Ti2NbN3 in I4/mmm by DFT-PBE → volume per atom 10 A^3/atom
alpha-cristobalite GeO2 by SevenNet-0 (machine-learned potential) → volume per atom 16 A^3/atom; vs experiment: GeO2 (P42/mnm): volume 9.23 Å³/atom (diffraction)
WP2 in Cmc21 by DFT-PBE → volume per atom 15 A^3/atom; vs experiment: volume 14.64 Å³/atom (diffraction)
In3GaAl2As2Sb4 in C2 by DFT-PBEsol → volume per atom 23 A^3/atom
InAlSb2 in R3m by PET-MAD-S 1.6 (machine-learned potential) → volume per atom 32 A^3/atom
MoSn2S6 in R-3 by rev-vdW-DF2 → volume per atom 22 A^3/atom
cubic K3Sb in Fm-3m by MACE-MPA-0 (machine-learned potential) → volume per atom 37 A^3/atom; vs experiment: volume 38.29 Å³/atom (diffraction)
SnPbCr2O8 in Immm by DFT-PBEsol → volume per atom 11 A^3/atom
SnSi3 in Fmm2 by PW91 → volume per atom 25 A^3/atom
TaNbO5 in Pmc2_1 by DFT-r2SCAN → volume per atom 17 A^3/atom
B1 ScN by WC → volume per atom 11 A^3/atom; vs experiment: volume 10.94 Å³/atom (diffraction)
W3SiGe5 in Fmm2 by DFT-PBE → volume per atom 15 A^3/atom
MgSnO2I2 in Pmm2 by PBE+D3(BJ) → volume per atom 22 A^3/atom
AuCuSn2 in P-3m1 by PET-OMat-S (machine-learned potential) → volume per atom 22 A^3/atom
GeSi2O6 in C222 by MACE-MPA-0 (machine-learned potential) → volume per atom 15 A^3/atom
SnSi4Ge5 in Cm by optB88-vdW → volume per atom 24 A^3/atom
BaSrZr2O6 in I-42m by rigid-ion Morse (force field) → volume per atom 15 A^3/atom
BaCO3 in Pnma by PET-OMat-S+D3(BJ) (machine-learned potential) → volume per atom 16 A^3/atom; vs experiment: volume 15.19 Å³/atom (diffraction)
diamond cubic Si in Fd-3m by DFT-PBE → volume per atom 20 A^3/atom; vs experiment: volume 20.02 Å³/atom (298 K, diffraction)
Ni4GeSi in Pmn2_1 by DFT-PBEsol → volume per atom 11 A^3/atom
LaIr3B2 in P6/mmm by PET-MAD-S 1.6 (machine-learned potential) → volume per atom 14 A^3/atom; vs experiment: volume 13.82 Å³/atom (diffraction)
Rb2CdICl3 in Immm by PET-MAD-S 1.6 (machine-learned potential) → volume per atom 36 A^3/atom
cubic SbNa3 by DFT-r2SCAN → volume per atom 26 A^3/atom; vs experiment: SbNa3 (P63/mmc): volume 29.48 Å³/atom (diffraction)
rock-salt InN in Fm-3m by MACE-MPA-0 (machine-learned potential) → volume per atom 13 A^3/atom; vs experiment: InN (P63mc): volume 15.39 Å³/atom (diffraction)
Al3InAs4 in P-43m by PET-MAD-S 1.6 (machine-learned potential) → volume per atom 24 A^3/atom
TaVSe5 in Pm by MACE-MPA-0+D3(BJ) (machine-learned potential) → volume per atom 27 A^3/atom
Li2TaNbO6 in C2/m by DFT-PBEsol → volume per atom 12 A^3/atom
Sn5Si3 in P-43m by PET-OMat-S (machine-learned potential) → volume per atom 30 A^3/atom
Ge in Ia-3 by PET-OMat-S (machine-learned potential) → volume per atom 22 A^3/atom; vs experiment: Ge (Fd-3m): volume 22.64 Å³/atom (298 K, diffraction)
WMoSe4 in Pmma by rev-vdW-DF2 → volume per atom 21 A^3/atom
PtCu2 in P21/m by DFT-r2SCAN → volume per atom 13 A^3/atom
KNaAg2Se2 in Cm by DFT-PBE → volume per atom 28 A^3/atom